First-principles data

| Crystal | Symmetry | lab value | Theory | Volume [A^3/atom] |
|---|---|---|---|---|
| PbSiO<sub>3</sub> | P2/c | volume 14.93 Å³/atom (diffraction) | optB88-vdW | 15.1 |
| HoMnO<sub>3</sub> | P6<sub>3</sub>cm | volume 12.43 Å³/atom (diffraction) | optB86b-vdW | 12.2 |
| CeRh<sub>3</sub> | Pm-3m | volume 16.28 Å³/atom (diffraction) | BEEF-vdW | 17.1 |
| cristobalite-like BPO<sub>4</sub> | - | volume 10.38 Å³/atom (diffraction) | B3LYP | 11.0 |
| pyrite-type RuS<sub>2</sub> | Pa-3 | volume 14.72 Å³/atom (diffraction) | r2SCAN+D3 | 14.7 |
| rock-salt HfC | - | - | OFR2 | 12.4 |
| Dy2S3 | Pnma | volume 21.38 Å³/atom (diffraction) | r2SCAN | 21.5 |
| kosmochlor (NaCrSi<sub>2</sub>O<sub>6</sub>) | - | volume 10.46 Å³/atom (diffraction) | PBEsol, at 300 K with vibrations, on the crystal relaxed again in that | 10.6 |
| defect chalcopyrite HgIn<sub>2</sub>Te<sub>4</sub> | - | volume 33.81 Å³/atom (diffraction) | r2SCAN0 | 35.7 |
| TmAu<sub>2</sub> | I4/mmm | volume 19.69 Å³/atom (diffraction) | r2SCANh | 19.9 |
| LiGaO2 | Pna21 | volume 10.75 Å³/atom (diffraction) | r2SCAN | 10.8 |
| A15 V3Ir | Pm-3n | volume 13.70 Å³/atom (diffraction) | revTPSS | 13.3 |
| GdPd<sub>3</sub> | Pm-3m | volume 16.98 Å³/atom (diffraction) | LAK | 18.8 |
| AlB2-type HfB<sub>2</sub> | P6/mmm | volume 9.90 Å³/atom (diffraction) | RPBE | 10.1 |
| Na3WO4Cl | P4/nmm | volume 16.83 Å³/atom (293 K, diffraction) | revPBE | 18.4 |
| alpha-Ta<sub>5</sub>Si<sub>3</sub> | - | volume 15.44 Å³/atom (diffraction) | PBE | 16.0 |
| K<sub>3</sub>NaSn<sub>3</sub>Se<sub>8</sub> | P4/nbm | - | r2SCAN | 31.2 |
| UB<sub>4</sub> | P4/mbm | volume 9.96 Å³/atom (diffraction) | r2SCAN+rVV10 | 10.0 |
| Ba<sub>2</sub>YInTe<sub>5</sub> | Cmc2<sub>1</sub> | volume 35.49 Å³/atom (153 K, diffraction) | r2SCAN+D4 | 36.6 |
| mullite-type Bi<sub>2</sub>Fe<sub>4</sub>O<sub>9</sub> | - | volume 13.34 Å³/atom (diffraction) | PBE+U | 14.2 |
| chalcopyrite CuAlSe2 | I-42d | volume 21.54 Å³/atom (diffraction) | r2SCAN+rVV10 | 21.4 |
| Li2Pt3B | P4332 | volume 12.84 Å³/atom (diffraction) | rVV10 | 13.7 |
| Ca<sub>4</sub>PrO(BO<sub>3</sub>)<sub>3</sub> | Cm | volume 13.05 Å³/atom (296 K, diffraction) | HSE06 | 12.9 |
| hexagonal TaSi<sub>2</sub> | - | volume 14.47 Å³/atom (diffraction) | HSE06 | 14.3 |